DFT results

rhombohedral Sb1 Te2 Tl1 [R-3m, #166]; r2SCAN+rVV10; shear elastic modulus: 17 GPa; Young's modulus of elasticity: 44 GPa
rhombohedral B2 Ge1 O6 Sr1 [R-3c, #167], treated as non-magnetic; r2SCAN; ρ$_{calc}$: 4.27 g/cc; E$_{coh}$: 6.10 eV per atom
orthorhombic O2 Pb1 Tl2 [Pna2$_{1}$, #33]; r2SCAN+rVV10; ρ$_{calc}$: 9.56 g/cc; E$_{compound}$ − E$_{competing}$ phases: 29 meV per atom; E$_{coh}$: 3.59 eV per atom
monoclinic Ba1 Bi1 O5 Ru1 [C2/c, #15]; r2SCAN; ρ$_{calc}$: 7.46 g/cc; E$_{coh}$: 4.73 eV per atom
orthorhombic Cd1 Na2 S2 [Ibam, #72]; G₀W₀@r2SCAN; lowest direct E$_{g}$^QP (G0W0 from r2SCAN): 3.41 eV; energy difference between the lowest direct and fundamental quasiparticle gaps (G₀W₀, r²SCAN starting point): 0.00 eV
tetragonal F1 La2 O2 [P4/nmm, #129]; r2SCAN+rVV10; formation energy: -3.75 eV per atom
SmMnCoSiC [Amm2]; r2SCAN (remark: 4f moments left out); magnetic moment: 0.00 Bohr magnetons per atom
Rb3Ba2BiI4 [P2/m]; r2SCAN; formation energy: -1.65 eV per atom
rhombohedral Cs1 F3 Tl1 [R-3, #148]; HSE06; calculated energy gap: 3.46 eV
orthorhombic B1 P1 S4 [I222, #23]; diffusion Monte Carlo on cohesion (with LDA's fixed nodes, against r2SCAN+rVV10); DMC correction to the cohesive energy: -0.19 eV per atom
monoclinic Fe1 Li1 O4 Si1 [Pc, #7]; PBE; formation energy: -2.10 eV per atom
tetragonal Hg1 O2 Rb2 [I4/mmm, #139]; r2SCAN; volume: 24.4 Å^3/atom; vs experiment: volume = 24.20 Å³/atom (diffraction)
orthorhombic Be1 Ni1 Si1 Tm1 [Cmc2$_{1}$, #36]; PBE; formation energy: -0.59 eV per atom
hexagonal Ba3 Ni1 S5 [P6$_{3}$/m, #176]; r2SCAN; calculated energy gap: 1.32 eV
monoclinic Br2 I2 Nb1 [C2/m, #12]; r2SCAN; volume: 35.1 Å^3/atom
orthorhombic Cl6 Li1 Mn1 V1 [Pnn2, #34]; r2SCAN+U; formation energy: -1.64 eV per atom
tetragonal Pd1 Pr1 Sb2 [P4/nmm, #129]; r2SCAN+rVV10 (remark: 4f moments left out); magnetic moment: 0.00 Bohr magnetons per atom
rhombohedral Gd2 Mg1 S3 Se1 [R-3m, #166]; r2SCAN; maximum magnetic moment on an individual atom: 6.97 μ_B; μ_0M_s: 0.00 T; energy of the lowest non-ferromagnetic order relative to the ferromagnetic state: -2 meV per magnetic atom
orthorhombic Cr1 Cs1 S2 [Immm, #71]; r2SCAN+rVV10; ρ$_{calc}$: 3.55 g/cc; E$_{compound}$ − E$_{competing}$ phases: 77 meV per atom; E$_{coh}$: 3.82 eV per atom
YNiMn2O6 [Pc]; r2SCAN; ρ$_{calc}$: 5.75 g/cc; E$_{coh}$: 5.53 eV per atom; DOS at the Fermi level: 0.17 per eV per atom
WBI2Cl4 [Pmma], transition: Néel; r2SCAN+U+rVV10 fit to orders, mean field; mean-field T_N from exchange constants fitted to magnetic orderings: 828 K
orthorhombic Ge1 Pd1 S1 [Pmn2$_{1}$, #31]; r2SCAN+rVV10; ρ$_{calc}$: 6.67 g/cc; E$_{coh}$: 4.34 eV per atom; DOS at the Fermi level: 0.084 per eV per atom
orthorhombic Bi1 Ca2 O6 V1 [Cmc2$_{1}$, #36]; r2SCAN; calculated minimum direct band gap: 3.30 eV
orthorhombic Pt4 Sc3 Si4 [Immm, #71]; PBEsol; ρ$_{calc}$: 9.75 g/cc; DOS at the Fermi level: 0.35 per eV per atom